Computed values

| Formula | Symmetry | System | Method | Remark | Result | observed |
|---|---|---|---|---|---|---|
| In5P4Sb | I-4 | neutral Sb_{i} defect, 30-atom supercell | GGA-PBEsol | - | maximum host-atom displacement 1.535 Å | - |
| MgTa2O6 | P42/mnm | - | RPBE | doubtful: it includes the strain energy of another functional's geometry | E_form -2.66 eV/atom | - |
| tetragonal ZrOS | P4/nmm | - | PBEsol0 | - | calculated band gap E_g 2.26 eV | - |
| Pt2GeSi | P21/m | (010) surface, 3.7 Å film | GGA-PBE | - | surface energy σ 0.87 J/m2 | - |
| rock-salt sodium bromide | - | - | GGA-PBEsol | - | ω_max(Γ) of the simulation cell 151.1 cm-1 | - |
| YScN2 | P4/mmm | - | GGA-PBEsol | - | atomic volume 12.8 Å³ per atom | - |
| 3C-silicon carbide | F-43m | - | AM05 | - | K_0 221 GPa | bulk modulus = 224 GPa (β (cubic)) |
| SnGe3Si8 | P1 | neutral Vac_{Si} defect (site 5 of 8), 24-atom supercell, elemental reference states | MACE-MPA-0 (machine-learned potential) | - | energy of formation 1.37 eV | - |
| Ti2VC3(001) surface | Immm | 9.0 Å thick layer | DFT-LDA | - | work function φ 3.49 eV | - |
| VCoSi | I-4m2 | at a (001) biaxial strain of -1%, indices referred to the ordered structure's axes | GGA-PBEsol | - | cell length a 3.753 Å; c-axis lattice parameter 5.406 Å | - |
| PtLiAgH2 | C2/c | - | DFT-LDA | - | E_form -0.31 eV/atom | - |
| MgZnO2 | Pmc21 | - | GGA-PBE | - | E_form -2.06 eV/atom | - |
| SnSe2O6 | Pa-3 | Al substituting for Sn, 1 in 4 | GGA-PBE | doubtful | substitution energy -1.74 eV | - |
| Ge2N2O(010) surface | Cmc21 | 11.7 Å thick layer | GGA-PBE | - | CBM depth below vacuum 4.98 eV | - |
| ZrGeSi | C2/c | (001) surface, 6.8 Å film | GGA-PBE | - | work function φ 3.57 eV | - |
| SnS2 | I-42d | (110) surface, 7.6 Å film | HSEsol | - | CBM depth below vacuum 4.61 eV | SnS2 (P-3m1): electron affinity = 4.16 eV (single crystal, 300 K, slight surface contamination, possible band bending, XPS and IPES) |
| CoCuSn2(11-20) surface | P-3m1 | 4.0 Å thick layer | GGA-PBEsol | doubtful | N(E) within ~0.2 eV of E_F 0.978 states/eV per atom | - |
| EuO | - | (110) film, about 9 Å thick, with Ce for the outermost Eu | r²SCAN | - | net spin moment 2.46 μB per atom | - |
| Ag5Pb2O6 | P-31m | neutral Ag-on-Pb antisite, 26-atom cell, from the pure elements | GGA-PBEsol | - | energy of formation 2.87 eV | - |
| HfWVC3(11-20) surface | P3m1 | 7.8 Å thick layer | GGA-PBEsol | doubtful: it includes the strain energy of another functional's geometry | surface energy σ 3.27 J/m2 | - |
| NaLuS2 | R-3m | As substituting for S, 1 in 14 | r²SCAN | - | substitution energy 3.53 eV | - |
| CdHgSSe | R3m | - | GGA-PBEsol | - | cell length a 4.236 Å; c-axis lattice parameter 20.74 Å | - |
| Bi2Te2Se | R-3m | sheet, 2 layers | HSE06@PBE | - | calculated direct gap E_g,dir 0.823 eV | bulk Bi2Te2Se (kawazulite, rhombohedral tetradymite-type, R-3m): band gap = 0.3 eV (single crystal, 295 K, infrared reflectance with Kramers-Kronig analysis) |
| BAlN2 | P3m1 | - | PET-MAD-S 1.6 (machine-learned potential) | - | atomic volume 8.2 Å³ per atom | - |
| In3Al6CN8 | P1 | far pair | HSE | doubtful | calculated largest energy gap near the Fermi level 0.972 eV | - |
| Ge3Si(11-20) surface | R3m | slab thickness 9.8 Å, H-passivated | PBEsol+D3(BJ)-ATM | - | CBM depth below vacuum 3.42 eV | - |
| InGa3Se4 | P3m1 | Cl_{Se} defect (site 3 of 4), 1-in-16 replacement | PBE+rVV10L | doubtful: it includes the strain energy of another functional's geometry | substitution energy 0.54 eV | - |
| Hf12AsS20Se3 | R3 | - | PBE+D3(BJ) | - | calculated largest energy gap near the Fermi level 0.465 eV; calculated energy of the lowest unoccupied state relative to the highest occupied state 0.000 eV | - |
| GeSi7C8 | P3m1 | Ga_{Si} defect (site 6 of 7), with 14.3% gallium | MS2 | - | calculated largest energy gap near the Fermi level 0.823 eV; calculated energy of the lowest unoccupied state relative to the highest occupied state 0.000 eV | - |
| Ga2AlPAs2 | P3m1 | neutral Ga_{As} defect (next to 4 Ga), 24-atom supercell, elemental reference states | PET-OMat-S (machine-learned potential) | - | energy of formation 1.85 eV | - |
| CoNiSi2(010) surface | Pmn21 | 10.3 Å thick layer | r²SCAN | - | mean nearest-neighbor separation 2.254 Å; slab thickness between the outermost nuclei 9.319 Å; minimum interatomic distance 2.244 Å | - |
| orthorhombic tridymite (SiO2) | C2221 | (110) surface, 13.1 Å film | MACE-MPA-0+D3(BJ) (machine-learned potential) | - | surface energy σ 1.84 J/m2 | SiO2 (amorphous): mean surface energy = 0.26 J/m² (296 K, total surface energy (enthalpy), heat of solution) |